First-principles data

| Compound | Space group | System | experiment | Functional | Calculated band gap [eV] |
|---|---|---|---|---|---|
| TiCoAl | No. 107 | uniaxial strain ε = -1.5% along [001] | - | HISS | 0.00 |
| PbGaAlTe$_{4}$ | No. 125 | - | - | DFT-HSE06 | 0.87 |
| Cs2MgGeCl6 | Fm-3m, #225 | using the Cs2CdGeCl6 cell parameters | - | WC | 2.96 |
| MgHg2Cd2S5 | Imm2 | - | - | DFT-HSE06 | 1.53 |
| ordered MoSSe$_{0.5}$Te$_{0.5}$ | No. 8 | biaxial ε$_{∥}$ = -1%, (100) plane | - | HSE06+D3(BJ) | 0.95 |
| ordered AlAs$_{0.2}$Sb$_{0.8}$ | No. 160 | +3% uniaxial deformation along [1$\bar{1}$00], cell otherwise fixed | - | DD-r2SCANH+SOC | 0.90 |
| La2O2Se | I4/mmm | -0.5% biaxial strain in the (001) plane | - | DD-RSH-CAM | 3.85 |
| SrCuYS3 | Cmcm | on the lattice of SrCuBiS3 | - | DFT-HSE06 | 2.36 |
| ScYInGa | No. 99 | - | - | WC+SOC | 0.00 |
| Y$_{6}$MoO$_{12}$ | No. 148 | uniaxial strain ε = -3% along [11$\bar{2}$0] | - | HSEsol | 3.58 |
| Rb$_{2}$NbSeCl$_{5}$ | No. 107 | P = 6 GPa | - | HSEsol | 2.15 |
| Mo$_{4}$ZnC$_{2}$P | No. 187 | lattice fixed to that of Nb$_{4}$ZnC$_{2}$P | - | optB86b-vdW | 0.00 |
| Hf3TiCN3 | Pmmm | - | - | r2SCAN+SOC | 0.00 |
| ordered Hf$_{0.5}$Ti$_{1.5}$MoPt | No. 107 | biaxial ε$_{∥}$ = +2.4%, (110) plane | - | rev-vdW-DF2 | 0.00 |
| KLiMgTe2 | I-4m2 | - | - | DFT-HSE06 | 2.99 |
| HgGaBr4 | P-1 | - | - | rVV10 | 1.99 |
| Rb$_{3}$Al$_{2}$GaBi$_{3}$H$_{3}$ | No. 146 | +3% uniaxial deformation along [1$\bar{1}$00], cell otherwise fixed | - | DFT-HSE06 | 0.64 |
| ordered Hf$_{0.5}$Zr$_{0.5}$RhAs | No. 160 | lattice fixed to that of HfZrRh$_{2}$Sb$_{2}$ | - | HSEsol | 0.61 |
| Sr2Hf3S8 | C2/m | - | - | DFT-HSE06 | 2.61 |
| Hf$_{2}$ZrCN$_{2}$ | No. 69 | - | - | DFT (LDA) | 0.00 |
| ordered Na$_{0.5}$Rb$_{0.5}$Te$_{0.5}$Se$_{0.5}$ | No. 156 | - | - | DFT-HSE06 | 0.94 |
| Ge$_{2}$BiSbSe$_{6}$ | No. 146 | - | - | HSE12s | 0.73 |
| TiAgZnIn | No. 99 | - | - | HISS | 0.00 |
| Ga$_{7}$AsSb$_{6}$ | No. 160 | - | - | DFT-r2SCAN | 0.00 |
| GaAlAs2 | R3m | - | - | optB88-vdW | 0.67 |
| chalcopyrite CuBS$_{2}$ | - | biaxially strained by +2.25% in the (100) plane, cell otherwise fixed | unstrained CuBS2 (I-42d): band gap = 3.61 eV (powder, UV-Vis diffuse reflectance) | HISS | 3.39 |
| ordered Y$_{2}$CS$_{0.5}$Se$_{0.5}$ | No. 187 | - | - | DFT-PBEsol | 0.00 |
| MgAlB$_{4}$ | No. 71 | - | MgAlB4 (phase not stated): band gap = 0 eV (a metal, no gap) | DFT-r2SCAN | 0.00 |
| Cd$_{3}$HgZn$_{2}$Te$_{6}$ | No. 156 | - | - | DFT-HSE06 | 1.07 |
| V$_{3}$Mo$_{3}$Pd$_{2}$ | No. 155 | - | - | r2SCAN-L | 0.00 |
| NaLaBi$_{2}$O$_{6}$ | No. 146 | - | - | DD-RSH-CAM | 1.79 |
| ordered La$_{3}$As$_{1.5}$P$_{0.5}$ | No. 8 | uniaxial strain ε = +1.5% along [100] | - | rev-vdW-DF2 | 0.00 |